Computed values

Calculations on a sheet of CrGe$_2$MoSe$_6$ with r2SCAN meta-GGA (remark: not the ground state) yield a calculated band gap of 0.73 eV.
With DFT (PBEsol), we obtain for Ni3Fe (space group I4/mmm) (+2.4% biaxial strain in the (001) plane, other dimensions held) a calculated band gap of 0.00 eV.
Calculations on CdHgSSe (space group #160) (-1% uniaxial deformation along [0001]) with HSE06 hybrid DFT yield a calculated band gap of 0.47 eV.
Calculations on HfSnS2Se2 (space group P3m1) with PBEsol0 yield a calculated band gap of 2.04 eV.
With GW (G0W0@PBE), we obtain for BrGaS (space group #59) a calculated band gap of 2.42 eV.
With vdW-DF-cx, we obtain for Ta4PBr (space group P4mm) a calculated band gap of 0.00 eV.
Calculations on As$_3$Ga$_4$P (space group #156) (at 3 GPa) with HSE06@PBE yield a calculated band gap of 1.43 eV. In the lab, As3Ga4P (alloy, F-43m) shows a band gap of 1.72 eV (film, photoluminescence).
Calculations on a sheet of S$_5$Se$_3$Sn$_4$ (+1% in-plane uniaxial strain perpendicular to the shortest lattice vector) with HSEsol yield a calculated band gap of 1.72 eV.
Calculations on antifluorite potassium selenide with GW (G0W0@PBE) yield a calculated band gap of 3.73 eV.
Calculations on La$_2$P$_3$Rb$_3$ (space group #166) (using the Rb$_3$Y$_2$P$_3$ cell parameters) with DFT (PBEsol) (remark: doubtful: the gap is so narrow that the bands may be crossed or inverted) yield a calculated band gap of 0.06 eV.
With DFT (PBE), we obtain for Hf3ZrS8 (space group Immm) a calculated band gap of 0.41 eV.
With GW (G0W0@PBE), we obtain for GeO$_8$Si$_2$Zr (space group #6) a calculated band gap of 3.41 eV.
With HSE06@PBE, we obtain for GeO$_8$Sn$_3$ (space group #65) a calculated band gap of 2.33 eV.
With DFT (PBEsol), we obtain for AsCr$_4$LiO$_8$ (space group #119) a calculated band gap of 0.71 eV.
Calculations on ScYO3 (space group R-3c) with HSE06+D3(BJ) yield a calculated band gap of 4.95 eV. As measured, ScYO3 (phase not stated) has a band gap of 5.8 eV (film, co-sputtered on Ge).
Calculations on AgNaS$_4$Sc$_2$ (space group #12) (at 1 GPa) with DFT (PBEsol) yield a calculated band gap of 1.07 eV.
Calculations on LiAlF$_4$ (lithium tetrafluoroaluminate) (space group #166) with PW91 yield a calculated band gap of 6.47 eV.
With mBJ, we obtain for PbTiO3 (space group Amm2) (on the lattice of PbZrO3) a calculated band gap of 2.93 eV.
Calculations on Se$_4$SnTi (space group #119) with GW (G0W0@PBE) (remark: doubtful: the step to a band edge, which was taken from another method's bands, may not hold here) yield a calculated band gap of 0.65 eV.
Calculations on As$_2$B$_3$N$_6$Y (space group #156) with DFT-LDA yield a calculated band gap of 0.00 eV.
With GW (G0W0@PBE), we obtain for Al5P4As (space group I-4) a calculated band gap of 2.23 eV.
With PBE0@PBE, we obtain for AlIn$_3$N$_4$ (space group #6) a calculated band gap of 1.98 eV.
Calculations on AsNb$_2$P$_3$Ta$_2$ (space group #25) (+1.2% uniaxial deformation along [100]) with r2SCAN+rVV10 yield a calculated band gap of 0.00 eV.
With HSE06@PBE, we obtain for a sheet of MoTe$_4$W (in-plane strain: +0.75%, biaxial) a calculated band gap of 1.66 eV.